Simulation summary

- gallium tantalate (GaTaO₄) in C2/m: LDA (remark: doubtful: it includes the strain energy of another functional's geometry) formation enthalpy -2.85 eV atom⁻¹
- copper(I) dicyanamide (CuC₂N₃) in Cmcm: vdW-DF3-opt1 (remark: doubtful: it relaxed to a cell whose proportions differ from the given one's by over 8%) formation enthalpy 0.29 eV atom⁻¹
- Ir-Co-Al compound IrCo₂Al₃ in P4/mmm: r2SCAN electronic DOS in a window of about ±0.4 eV centered on the Fermi energy 0.290 states/eV per atom, electron spin polarization in an energy window around E_F 39.98 %, maximum spin magnetic moment on a single atom 0.477 μB
- Cd2SnS3 in P-3m1: LDA C44 40.28 GPa, VRH Poisson's ratio 0.319, longitudinal wave velocity of the polycrystalline aggregate 4.641 km/s, shear sound speed (polycrystalline) 2.392 km/s, elastic-constant Debye temperature T_D 292.4 K
- C15 ZrCr₂ in Fd-3m: PET-OMAD-S (machine-learned potential) G_Hill 30.10 GPa, E_VRH 85.19 GPa, C11 203.9 GPa, C12 148.4 GPa, C44 31.78 GPa, VRH Poisson's ratio 0.415
- ordered Ga₀.₇₅Al₀.₂₅N in P-43m: HSE06 computed smallest direct gap 3.631 eV [experimental value: Ga0.75Al0.25N (alloy, P63mc): band gap 3.95 eV (film, 106 nm, 300 K, spectroscopic ellipsometry)]
- AlGaN2 in P3m1, 1 + 1 superlattice: r2SCAN highest zone-center phonon frequency of the computed cell 720.1 cm⁻¹
- BaCu₃O₄ (barium copper oxide) in Cmmm, uniaxial strain ε = +4.5% along [001]: LDA magnetic moment per atom 0.00 Bohr magnetons per atom
- 9R-zinc sulfide: HSE06 cell volume per atom 20.0 Å^3/atom [experimental value: ZnS (P63mc): volume 19.81 Å³/atom (diffraction)]
- BaCa₈As₆ (barium calcium arsenide) in R-3: PBEsol static dielectric constant ε_0 16.4
- Ga2BAs3 in P3m1: PBEsol C44 47.76 GPa, VRH Poisson's ratio 0.237, estimated Vickers hardness (empirical correlation) 7.931 GPa, longitudinal wave velocity of the polycrystalline aggregate 5.363 km/s, shear sound speed (polycrystalline) 3.149 km/s, elastic-constant Debye temperature T_D 385.5 K
- BeMn₃Te₄ (beryllium manganese telluride) in P3m1: PBEsol (remark: not the ground state) B_0 39 GPa
- Pb₂FeNbO₆ (lead iron niobium oxide) in Fm-3m: HSE06 (remark: not the ground state; doubtful: two programs disagree under PBEsol) maximum spin magnetic moment on a single atom 4.197 μB [experimental value: PbFe0.5Nb0.5O3 (alloy, rhombohedral perovskite, R3): ordered moment 2.55 μB (polycrystal, for Fe, 4.2 K, neutron diffraction)]
- Ca₄Al₃GaAs₄O₄ in P1: PBEsol average electron effective mass 0.23 m_0
- SnCSi in Imm2, under biaxial strain of +1.2% in the (001) plane: r²SCAN+SOC cell volume per atom 17.4 Å^3/atom
- Ba-Rh-Zn compound BaRh₂Zn in C2/m: HSE06 computed band gap 0.00 eV